At the derived from AMSET without the carriers' screening of phonons (r2SCAN's bands fitted to HSE06's, with spin-orbit coupling), and from the phonons' Boltzmann equation (r2SCAN+rVV10) level, the bismuth indium gallium sulfide BiIn₂GaS₆ [P2₁/m, #11] shows a peak figure of merit with electrons at 900 K for the lattice scaled from 300 K of 0.311.
At the isotropic Eliashberg theory in r2SCAN level, intermetallic HoPt₃ [Pm-3m, #221] shows a superconducting temperature by isotropic Eliashberg theory of 0.0 K.
At the PBE0 level, WO₂F [I4/mcm, #140] shows a magnetic moment of 0.00 μB/atom.
According to r²SCAN, HoWC2 [Pnma] has a density of 12.06 g/cm³, an energy above competing phases of -3 meV/atom and a states at Fermi level of 0.28 per eV per atom.
At the r²SCAN level, the palladium indium germanide Pd₄InGe [Pnma, #62] shows a shear modulus of 25 GPa and a Young's modulus of 69 GPa.
According to r2SCAN+U, the barium manganese vanadium oxide BaMnV₂O₈ [C2/m, #12] has a bulk modulus of 59 GPa.
According to r²SCAN, Sc2RhAl [P4/mmm] has a volume of 17.9 Å³/atom.
At the r²SCAN level, ordered Ta₀.₅Nb₀.₅O₂ [I4₁/a, #88] shows a formation energy of -2.82 eV/atom.
According to G0W0 with spin-orbit coupling, RbCO₂N₄ [P-1, #2] has a calculated band gap of 4.75 eV.
At the AMSET without the carriers' screening of phonons (r2SCAN's bands fitted to HSE06's, with spin-orbit coupling) level, Ca₆Sn₂NF [Fm-3m, #225] (temperature: 600, bands: hse06, carriers: holes, doping: 19) shows a Seebeck coefficient with 10¹⁹ holes per cm³ at 600 K by AMSET of 255 μV/K, a peak power factor with holes at 600 K by AMSET of 15.7 μW/(cm K²), a peak power factor with holes at 600 K by AMSET along the best axis of 15.7 μW/(cm K²), a ratio of the best axis's peak power factor with holes at 600 K by AMSET to the worst axis's at that doping of 1.0 and a peak figure of merit with holes at 600 K for an assumed lattice of 0.59.
At the rev-vdW-DF2 level, Cu2ZrTe3 [C2/m] shows a density of 6.69 g/cm³, an energy above competing phases of -20 meV/atom and a states at Fermi level of 0.05 per eV per atom.
At the PBEsol level, the yttrium gold silicide YAu₂Si₂ [I4/mmm, #139] shows a formation energy of -0.65 eV/atom.
At the HSE06 level, the cesium praseodymium mercury telluride CsPrHgTe₃ [Cmcm, #63] (remark: 4f levels left out) shows a calculated least direct gap of 1.70 eV and a calculated band gap with spin-orbit coupling of 1.47 eV.
According to r²SCAN, the silver copper titanium telluride AgCuTiTe₃ [C2/m, #12] has a volume of 25.2 Å³/atom.
According to r²SCAN, Ti₈C₃N₄ [C2/m, #12] has a plasma energy in r2SCAN of 3.71 eV, a resistivity at 300 K of a square wire 8 nm wide in r2SCAN of 33.1 μΩ cm, a phonon-limited resistivity at 77 K by Ziman's formula in r2SCAN of 1.13 μΩ cm, a Drude lifetime of the electrons at 300 K of 16.1 fs, a rise of the phonon-limited resistivity with temperature at 300 K in r2SCAN of 0.492 % per K and a ratio of the highest to the lowest resistivity by direction in r2SCAN of 1.22.
At the DD-r2SCANH with spin-orbit coupling level, carlfriesite (CaTe₃O₈) shows a calculated band gap of 4.37 eV.
At the HSE06 level, MgAu₂GeSe₄ [I-4, #82] shows a calculated band gap of 0.51 eV.
At the r2SCAN+rVV10 level, the sodium neodymium bromide Na₃NdBr₆ [R-3, #148] shows a volume of 31.2 Å³/atom.
According to r²SCAN, the platinum selenide Pt₅Se₄ [I4/m, #87] has a root-mean-square Fermi velocity of 3.94 10⁵ m/s, a plasma frequency along a of 2.12 eV, a plasma frequency along b of 2.12 eV and a plasma frequency along c of 4.98 eV.
At the HSE06 level, ordered Mg₀.₅Cd₀.₅Te [P-4m2, #115] shows a volume of 34.6 Å³/atom.
According to r2SCAN+U, γ-iron(II) orthosilicate [Fd-3m, #227] has a calculated Kane energy of the transition across the least direct gap of 0.00 eV, a calculated height of the onset of absorption above the band gap of 0.10 eV, a birefringence at 589 nm of 0.043 and a refractive index at 589 nm of 2.03. In the lab, Fe2SiO4 (fayalite) shows a refractive index of 1.8642 (at 589 nm, mineral). In the lab, Fe2SiO4 (fayalite, Pnma) shows a size of the birefringence of 0.05 (at 589 nm, gamma minus alpha).
According to HSE06, BaAg₂SiSe₄ [I222, #23] has a calculated least direct gap of 1.53 eV.
According to HSEsol, Al₅As₃S₃ [Pmm2, #25] has a volume of 22.5 Å³/atom.
According to r²SCAN, the erbium gallium sulfide Er₃GaS₆ [Cmc2₁, #36] (remark: 4f moments left out) has a magnetic moment of 0.00 μB/atom.
At the optB86b-vdW level, 2H-NbSe2 [P63/mmc] shows a volume of 21.5 Å³/atom. Experiment gives it a volume of 21.44 Å³/atom (diffraction).
According to r²SCAN, the (110) surface of intermetallic CuAgZn₂ [P4/mmm, #123] has a surface energy of 1.23 J/m2.
According to HSE06, B6O [R-3m] has a lattice thermal conductivity in its best direction at 300 K by the Boltzmann equation in HSE06 of 296.26 W/(m K).
According to r2SCAN, with independent particles, intermetallic Fe₅Ni₂ [I4/mmm, #139] has a film's extinction coefficient k at 248 nm of 2.34 and a film's refractive index n at 248 nm of 1.30.
At the Boltzmann equation in r2SCAN+rVV10 level, pyrite-type magnesium ditelluride [Pa-3, #205] shows a share of the lattice thermal conductivity that is tunnelling between modes at 300 K by the Boltzmann equation in r2SCAN of 2.00 %, a ratio of the best direction's lattice thermal conductivity to the worst's at 300 K by the Boltzmann equation in r2SCAN of 1.00, a lattice thermal conductivity in its worst direction at 300 K by the Boltzmann equation in r2SCAN of 4.39 W/(m K), a mean width of the phonons, as a share of their frequency, at 300 K by the Boltzmann equation in r2SCAN of 1.40 % and a mean lattice thermal conductivity in r2SCAN with dispersion forces at 300 K of 4.4 W/(m K).
According to r2SCAN+rVV10, the (33-1) surface of MgBe2Te3 [Cc] has a surface energy of 0.49 J/m2.
At the r2SCAN+rVV10 level, RhTe6Cl3 [R-3c] shows a lattice thermal conductivity along a at 300 K by the Boltzmann equation in r2SCAN of 0.69 W/(m K), a lattice thermal conductivity along b at 300 K by the Boltzmann equation in r2SCAN of 0.69 W/(m K), a lattice thermal conductivity along c at 300 K by the Boltzmann equation in r2SCAN of 2.94 W/(m K), a free path beyond which half of the heat is carried at 300 K by the Boltzmann equation in r2SCAN of 19.2 nm, a mean lattice thermal conductivity with one isotope of each element at 300 K by the Boltzmann equation in r2SCAN of 1.45 W/(m K) and a share of the heat-carrying phonons' scattering that is by four-phonon collisions at 300 K by the Boltzmann equation in r2SCAN of 14.0 %.
According to r2SCAN+rVV10, the yttrium aluminum sulfide Y₃AlS₆ [Cmc2₁, #36] has a shear modulus of 34 GPa and a Young's modulus of 87 GPa.